First-principles data

Q: What does r²SCAN+rVV10 give for chalcopyrite silver indium ditelluride?
A: The relative energy of the α-NaFeO$_2$-type phase is 65 meV/atom.

Task: estimate the r²SCAN result for Sc$_2$TiO$_5$ (Cmc2$_1$).
Answer: theoretical E$_g$ (direct) 3.75 eV

Q: What does r²SCAN+DMFT at 600 K with a fixed double counting, paramagnetic give for B2 PdAl (Pm-3m)?
A: The paramagnetic DMFT band gap is 0.0 eV, the correlation-induced mass enhancement calculated with DMFT is 1.00, the Sommerfeld constant per formula unit calculated within DMFT is 1.2 mJ/(mol K²) and the DMFT persistent local moment is 0.00 μB.

Task: estimate the HSE06 result for CsLuCdTe$_3$ (Cmcm).
Answer: theoretical band gap E$_g$ 2.19 eV

Task: estimate the r²SCAN result for γ-molybdenum monocarbide(11-20) surface.
Answer: specific surface energy 3.57 J/m^2

Task: estimate the r²SCAN+DMFT at 600 K with J = 0 eV, paramagnetic result for Sr$_4$Mo$_4$O$_{11}$ (P4/mmm) (j: 0.0, double counting: following, bands: r2scan, kelvin: 600).
Answer: paramagnetic DMFT band gap 0.0 eV, correlation-induced mass enhancement calculated with DMFT 1.33, largest dynamically screened local magnetic moment along a single axis in the paramagnetic phase (DMFT) 0.33 μB and max. local √⟨m_z²⟩ (DMFT) 1.57 μB

Task: estimate the r²SCAN result for antiperovskite Co$_3$SnC(100) surface (Pm-3m).
Answer: specific surface energy 1.43 J/m^2

Q: What does r²SCAN+DMFT at 600 K with a fixed double counting, paramagnetic give for HfTi5C5 (C2/m)?
A: The paramagnetic DMFT band gap is 0.0 eV, the correlation-induced mass enhancement calculated with DMFT is 1.11, the Sommerfeld constant per formula unit calculated within DMFT is 9.7 mJ/(mol K²), the max. local √⟨m_z²⟩ (DMFT) is 1.51 μB and the largest dynamically screened local magnetic moment along a single axis in the paramagnetic phase (DMFT) is 0.08 μB.

Task: estimate the r²SCAN+rVV10 result for eulytine (bismuth orthosilicate).
Answer: formation energy from the elements -2.23 eV per atom

Task: estimate the PBEsol+DMFT at 600 K, paramagnetic result for Ni$_2$O(PO$_4$) (I4$_1$/amd).
Answer: DMFT instantaneous local magnetic moment 1.691 μB, DMFT persistent local moment 1.49 μB and paramagnetic DMFT band gap 0.0 eV

Task: estimate the r²SCAN result for C15 LaPt$_2$.
Answer: formation energy from the elements -1.16 eV per atom

Q: What does r²SCAN give for TiVGaN (P-3m1)?
A: The volume per atom is 12.2 Å³ per atom.

Q: What does derived from r²SCAN and from AFQMC on cohesion (with the RPA's size correction) give for ordered BeGe$_{0.5}$Si$_{0.5}$P$_2$ (I-4)?
A: The AFQMC cohesive energy density is 0.2434 eV/Å³.

Q: What does r²SCAN give for LuTa$_7$O$_{19}$(10-12) surface (P-6c2)?
A: The specific surface energy is 1.25 J/m^2.

Q: What does HSE06 give for Nb$_3$VO$_8$ (Cm)?
A: The volume per atom is 13.4 Å³ per atom.

Task: estimate the r²SCAN result for LaCo$_2$GeN (Cmcm).
Answer: volume per atom 14.8 Å³ per atom

Q: What does r²SCAN give for Ce$_2$Rh$_4$Pt$_2$B (I4/mmm)?
A: The ρ is 12.73 g/cc, the energy above the convex hull of competing phases is -35 meV/atom, the cohesive energy of the solid is 6.16 eV per atom and the density of states at the Fermi energy is 0.51 per eV per atom.

Q: What does AFQMC on cohesion (with the RPA's size correction) give for caesium hexachlorogermanate (Fm-3m)?
A: The E$_{coh}$ (AFQMC) is 3.22 eV per atom and the correlation share of E$_{coh}$ is 36.3 %.

Q: What does r²SCAN give for Zr$_6$CoAl$_2$ (P-62m)?
A: The volume per atom is 20.2 Å³ per atom.

Task: estimate the r²SCAN+U result for brunogeierite (iron(II) orthogermanate).
Answer: formation energy from the elements -1.72 eV per atom

Q: What does r²SCAN+U give for Li$_5$Ni$_5$Sn$_2$O$_{12}$ (C2)?
A: The theoretical E$_g$ (direct) is 0.71 eV and the theoretical band-gap energy (incl. SOC) is 0.71 eV.

Task: estimate the r²SCAN result for SmRu$_2$Si$_2$ (I4/mmm).
Answer: volume per atom 16.9 Å³ per atom

Q: What does r²SCAN give for half-Heusler YNiSb?
A: The volume per atom is 21.1 Å³ per atom.
In experiments on it, the volume is 20.96 Å³/atom (diffraction).

Task: estimate the r²SCAN result for Magnéli phase tetravanadium heptoxide.
Answer: formation energy from the elements -2.67 eV per atom
In the lab, it shows a formation enthalpy of -2692 kJ/mol (powder, 298.15 K, combustion calorimetry).